First-principles data

crystal  space group  measured  method  shear modulus G [GPa]  tensile modulus [GPa]  Poisson's ratio (μ)  mass per unit volume [g/cm3]  bulk modulus (K) [GPa]  A^U
MnGe  P63/mmc  MnGe (cubic B20, P213): bulk modulus 106 GPa (powder, neutron diffraction under pressure)  r²SCAN  42.1  110  0.30  6.50  92.6  3.5